Calculated properties

Calculations on NbCrP in P-62m with DFT (r2SCAN) yield a D_calc of 7.338 g/cm3, an average nearest-neighbor distance ⟨dNN⟩ of 2.431 Å, a lattice parameter a of 6.443 Å, a c of 3.321 Å and a mean Nb-site bond distance (CN = 11) of 2.701 Å.
Calculations on NbRuCo2 in I4/mmm with DFT-PBEsol yield a D_calc of 10.36 g/cm3, an average nearest-neighbor distance ⟨dNN⟩ of 2.604 Å, a lattice parameter a of 3.685 Å, a c of 7.363 Å and a mean Nb-site bond distance (CN = 12) of 2.605 Å.
Calculations on Ni4Ag3In3 in P2/m with DFT (r2SCAN) yield a D_calc of 8.974 g/cm3, an average nearest-neighbor distance ⟨dNN⟩ of 2.577 Å, a lattice parameter a of 5.230 Å, a unit cell dimension b of 4.193 Å, a c of 7.629 Å and a conventional unit cell angle β of 93.03 °.
With DFT (r2SCAN), we obtain for ScLiIn2 in P4/mmm a D_calc of 5.543 g/cm3, an average nearest-neighbor distance ⟨dNN⟩ of 3.022 Å, a lattice parameter a of 4.757 Å, a c of 3.727 Å and a mean Li-site bond distance (CN = 12) of 3.136 Å.
With DFT (r2SCAN), we obtain for PtAu4Mg4 in I4/mmm a D_calc of 11.68 g/cm3, an average nearest-neighbor distance ⟨dNN⟩ of 2.797 Å, a lattice parameter a of 8.999 Å, a c of 3.793 Å and a mean Mg-site bond distance (CN = 12) of 2.884 Å.
With DFT (r2SCAN), we obtain for InAl2PSb2 in Cm a D_calc of 4.415 g/cm3, an average nearest-neighbor distance ⟨dNN⟩ of 2.517 Å, a lattice parameter a of 14.20 Å, a unit cell dimension b of 4.267 Å, a c of 6.062 Å and a conventional unit cell angle β of 114.8 °.
Calculations on Cs2PoI6 in Fm-3m (+3% biaxial strain parallel to (110)) with DFT (r2SCAN) yield a D_calc of 4.546 g/cm3, an average nearest-neighbor distance ⟨dNN⟩ of 3.276 Å, a minimum first-shell distance around I of 3.016 Å, a longest I–neighbour distance in the first coordination sphere of 3.023 Å and an out-of-plane strain normal to (110) of -1.509 %.
With DFT (r2SCAN), we obtain for Mn4C3O in Cmmm a D_calc of 6.169 g/cm3, an average nearest-neighbor distance ⟨dNN⟩ of 2.057 Å, a lattice parameter a of 5.924 Å, a unit cell dimension b of 8.412 Å, a c of 2.936 Å and a mean Mn-site bond distance (CN = 6) of 2.092 Å.
With DFT-PBEsol, we obtain for Zr2PdAuGa2 in P3m1 (P3m1 order with 25% unlike pairs) a D_calc of 10.04 g/cm3, an average nearest-neighbor distance ⟨dNN⟩ of 2.678 Å, a lattice parameter a of 4.449 Å and a c of 24.14 Å.
With DFT (r2SCAN), we obtain for Ag2InAsS4 in Fmm2 a D_calc of 4.754 g/cm3 and an average nearest-neighbor distance ⟨dNN⟩ of 2.427 Å.
Calculations on Mg3SiO in Pm-3m with DFT (r2SCAN) yield a D_calc of 2.671 g/cm3, an average nearest-neighbor distance ⟨dNN⟩ of 2.260 Å, a lattice parameter a of 4.174 Å and a mean Mg-site bond distance (CN = 2) of 2.087 Å.
With DFT (r2SCAN), we obtain for Ti8Fe3Ag in P4/mmm a D_calc of 6.146 g/cm3, an average nearest-neighbor distance ⟨dNN⟩ of 2.622 Å, a lattice parameter a of 2.962 Å, a c of 20.27 Å and a mean Fe-site bond distance (CN = 8) of 2.552 Å.
Calculations on FeCo3Ni4 in Immm with DFT (r2SCAN) yield a D_calc of 9.006 g/cm3, an average nearest-neighbor distance ⟨dNN⟩ of 2.450 Å, a lattice parameter a of 3.485 Å, a unit cell dimension b of 3.558 Å, a c of 13.90 Å and a mean Co-site bond distance (CN = 12) of 2.483 Å.
With DFT (r2SCAN), we obtain for Sc2Al3SiGe in P-1 (P-1 ordering, 0% unlike pairs) a D_calc of 3.733 g/cm3, an average nearest-neighbor distance ⟨dNN⟩ of 2.577 Å, a lattice parameter a of 5.221 Å, a unit cell dimension b of 7.530 Å and a c of 7.531 Å.
Calculations on MnNi5Cu6 in Immm with DFT-PBEsol yield a D_calc of 9.179 g/cm3, an average nearest-neighbor distance ⟨dNN⟩ of 2.466 Å, a lattice parameter a of 3.514 Å, a unit cell dimension b of 7.137 Å, a c of 10.53 Å and a mean Cu-site bond distance (CN = 12) of 2.497 Å.
With DFT (r2SCAN), we obtain for MgYAu2 in Amm2 a D_calc of 9.623 g/cm3, an average nearest-neighbor distance ⟨dNN⟩ of 2.867 Å, a lattice parameter a of 4.365 Å, a unit cell dimension b of 3.771 Å, a c of 10.63 Å and a minimum distance from Au to any other atom of 2.855 Å.
Calculations on Nb6Mo5Ti in Immm with DFT (r2SCAN) yield a D_calc of 8.942 g/cm3, an average nearest-neighbor distance ⟨dNN⟩ of 2.777 Å, a lattice parameter a of 4.556 Å, a unit cell dimension b of 6.464 Å, a c of 13.69 Å and a mean Ti-site bond distance (CN = 14) of 2.987 Å.
Calculations on Nb4Pb3 in I4/mmm with DFT (r2SCAN) yield a D_calc of 11.09 g/cm3, an average nearest-neighbor distance ⟨dNN⟩ of 2.952 Å, a lattice parameter a of 3.601 Å, a c of 22.93 Å and a mean first-shell distance at the Pb site of 3.258 Å.
With DFT (r2SCAN), we obtain for Sr4Bi2O in I4/mmm a D_calc of 5.866 g/cm3, an average nearest-neighbor distance ⟨dNN⟩ of 2.889 Å, a lattice parameter a of 5.030 Å, a c of 17.55 Å and a mean first-shell distance at the Sr site of 2.654 Å. Experiment gives it a = 4.995 Å (single crystal, 298 K, single-crystal X-ray diffraction).
With DFT (r2SCAN), we obtain for Zn7Sn in Fm-3m a D_calc of 7.414 g/cm3, an average nearest-neighbor distance ⟨dNN⟩ of 2.836 Å, a lattice parameter a of 8.023 Å and a mean Zn-site bond distance (CN = 12) of 2.836 Å.
Calculations on LaScWO6 in P312 with hybrid DFT (HSE06) yield a D_calc of 6.162 g/cm3, an average nearest-neighbor distance ⟨dNN⟩ of 1.997 Å, a lattice parameter a of 5.313 Å, a c of 5.112 Å and a mean Sc-site bond distance (CN = 6) of 2.091 Å.
With DFT (r2SCAN), we obtain for CaLaGaPb in Amm2 a D_calc of 6.272 g/cm3, an average nearest-neighbor distance ⟨dNN⟩ of 3.056 Å, a lattice parameter a of 4.422 Å, a unit cell dimension b of 4.754 Å, a c of 11.48 Å and a mean Pb-site bond distance (CN = 2) of 2.883 Å.
Calculations on Cu2Ag6In in Immm with DFT (r2SCAN) yield a D_calc of 9.928 g/cm3, an average nearest-neighbor distance ⟨dNN⟩ of 2.770 Å, a lattice parameter a of 4.021 Å, a unit cell dimension b of 8.582 Å, a c of 8.620 Å and a mean Ag-site bond distance (CN = 12) of 2.861 Å.
With DFT (r2SCAN), we obtain for Zr3C4 in Immm a D_calc of 6.155 g/cm3, an average nearest-neighbor distance ⟨dNN⟩ of 2.047 Å, a lattice parameter a of 3.192 Å, a unit cell dimension b of 3.375 Å, a c of 16.11 Å and a mean first-shell distance at the C site of 2.173 Å.